When Mn3HTe2Br (No. 17) is calculated with r2SCAN+rVV10, the formation enthalpy is -0.51 eV atom⁻¹.
When Cu2SiO4 (I-42d) is calculated with r2SCAN+U, the largest atomic magnetic moment is 0.72 Bohr magnetons, the magnetisation μ0M is 0.00 T and the energy of the lowest non-ferromagnetic order relative to the ferromagnetic state is -36 meV per magnetic atom.
We ran r2SCAN+rVV10 on MoP2S2 (No. 156) and found that its K0 is 45 GPa.
We ran r²SCAN on LaAgRuO4 (No. 26) and found that its formation enthalpy is -1.92 eV atom⁻¹.
When BeAl2GeN4 (No. 7) is calculated with G0W0 with spin-orbit coupling, the theoretical energy band gap is 5.93 eV.
We ran HSE06 on GeTc2O6 (No. 12) and found that its largest atomic magnetic moment is 1.38 Bohr magnetons, its magnetisation μ0M is 0.00 T and its energy of the lowest non-ferromagnetic order relative to the ferromagnetic state is -306 meV per magnetic atom.
We ran r2SCAN+U on Mg2Fe3SbO9 (No. 193) and found that its formation enthalpy is -2.04 eV atom⁻¹.
We ran r2SCANh on Li6Mg6GaAlP8 (No. 111) and found that its theoretical energy band gap is 2.57 eV.
When Sc2Te2S (C2/c) is calculated with r2SCAN+rVV10, the ρ_calc is 4.69 g/cm³, the energy relative to competing phases is 16 meV per atom and the cohesive energy is 4.99 eV atom⁻¹.
When KMo4O6 (No. 127) (no spin) is calculated with r²SCAN, the ρ_calc is 6.45 g/cm³, the cohesive energy is 5.60 eV atom⁻¹ and the DOS at the Fermi level is 0.281 per eV per atom.
When Sc2Ga3N5 (Pm) is calculated with r²SCAN, the total magnetic moment per atom is 0.00 μB/atom.
We ran r2SCAN+DMFT at 600 K, paramagnetic on Sr2Nb5O9 (No. 123) and found that its mass renormalisation factor within DMFT is 1.13, its linear specific-heat coefficient γ (DMFT, per f.u.) is 8.3 mJ/(mol K²), its largest DMFT instantaneous on-site magnetic moment (z component) is 1.53 Bohr magnetons, its largest long-lived local moment along one axis in paramagnetic DMFT is 0.10 Bohr magnetons and its band gap of the paramagnetic state from DMFT is 0.0 eV.
Measurements on PbF2 (Fm-3m) find a band gap of 5.84 eV (298 K, reflectance). We ran G0W0 with spin-orbit coupling on PbF2 (No. 92) and found that its theoretical energy band gap is 6.51 eV.
We ran r²SCAN on Na7AgPd4Te8 (No. 31) and found that its shear modulus of elasticity is 9 GPa and its tensile modulus is 25 GPa.
We ran r²SCAN on Sr3N2 (Ia-3) (no spin) and found that its ρ_calc is 4.20 g/cm³ and its cohesive energy is 3.65 eV atom⁻¹.
We ran r2SCAN+rVV10 on Cu4WSe5 (No. 13) (remark: the magnetic order is undecided) and found that its largest atomic magnetic moment is 0.15 Bohr magnetons, its magnetisation μ0M is 0.01 T, its magnitude of the spin polarisation of the Fermi-level density of states is 29 % and its energy of the lowest non-ferromagnetic order relative to the ferromagnetic state is 2 meV per magnetic atom.
We ran r²SCAN on InC (No. 12) and found that its ρ_calc is 6.27 g/cm³, its cohesive energy is 4.31 eV atom⁻¹ and its DOS at the Fermi level is 0.255 per eV per atom.
When CoAs (No. 129) is calculated with r2SCAN+rVV10, the total magnetic moment per atom is 0.00 μB/atom.
When Ti2MnN (P63/mmc) is calculated with r²SCAN, the ρ_calc is 5.22 g/cm³, the energy relative to competing phases is 58 meV per atom, the cohesive energy is 5.38 eV atom⁻¹ and the DOS at the Fermi level is 0.45 per eV per atom.
We ran r²SCAN on Sr2MoO5 (No. 33) and found that its formation enthalpy is -2.83 eV atom⁻¹.
We ran r2SCAN+rVV10 on AgCu2PO4 (P-1) and found that its ρ_calc is 5.84 g/cm³, its energy relative to competing phases is 67 meV per atom, its cohesive energy is 4.62 eV atom⁻¹ and its DOS at the Fermi level is 0.06 per eV per atom.
We ran r2SCAN+rVV10 on NaSb (No. 14) and found that its shear modulus of elasticity is 11 GPa and its tensile modulus is 29 GPa.
We ran r2SCAN+rVV10 on Mn2VS3 (No. 59) and found that its total magnetic moment per atom is 0.00 μB/atom.
We ran r²SCAN on Hf3Nb2Ge3 (No. 193) and found that its ρ_calc is 10.76 g/cm³, its energy relative to competing phases is -1 meV per atom, its cohesive energy is 6.18 eV atom⁻¹ and its DOS at the Fermi level is 0.54 per eV per atom.
When Ni3Pt2Cu3 (No. 166) is calculated with r²SCAN, the largest atomic magnetic moment is 0.78 Bohr magnetons, the magnetisation μ0M is 0.31 T, the magnitude of the spin polarisation of the Fermi-level density of states is 53 % and the energy of the lowest non-ferromagnetic order relative to the ferromagnetic state is 10 meV per magnetic atom.
When InNbTe3 (No. 143) is calculated with r2SCAN+rVV10, the average volume per atom is 31.4 Å^3/atom.
We ran vdW-DF-cx on Ac2NI3 (No. 2) and found that its formation enthalpy is -1.62 eV atom⁻¹.
We ran r²SCAN on LaYMgO4 (No. 91) and found that its ρ_calc is 4.82 g/cm³, its energy relative to competing phases is 281 meV per atom and its cohesive energy is 6.28 eV atom⁻¹.
When NbSe4 (P4/mcc) is calculated with r2SCAN+DMFT at 600 K with a fixed double counting, paramagnetic, the band gap of the paramagnetic state from DMFT is 0.0 eV, the mass renormalisation factor within DMFT is 1.06, the largest DMFT instantaneous on-site magnetic moment (z component) is 1.65 Bohr magnetons and the largest long-lived local moment along one axis in paramagnetic DMFT is 0.08 Bohr magnetons.
When SnIrO4 (No. 14) is calculated with r2SCAN+rVV10, the largest atomic magnetic moment is 0.19 Bohr magnetons, the magnetisation μ0M is 0.00 T, the magnitude of the spin polarisation of the Fermi-level density of states is 0.00 % and the energy of the lowest non-ferromagnetic order relative to the ferromagnetic state is -5 meV per magnetic atom.
When CoSbF6 (No. 1) is calculated with r2SCAN+U+rVV10, the theoretical minimum vertical gap between the valence and conduction bands is 2.00 eV.
We ran r2SCAN+DMFT at 600 K with a fixed double counting, paramagnetic on RhPdSn (No. 62) and found that its band gap of the paramagnetic state from DMFT is 0.0 eV, its mass renormalisation factor within DMFT is 1.11, its linear specific-heat coefficient γ (DMFT, per f.u.) is 3.9 mJ/(mol K²), its largest DMFT instantaneous on-site magnetic moment (z component) is 1.14 Bohr magnetons and its largest long-lived local moment along one axis in paramagnetic DMFT is 0.07 Bohr magnetons.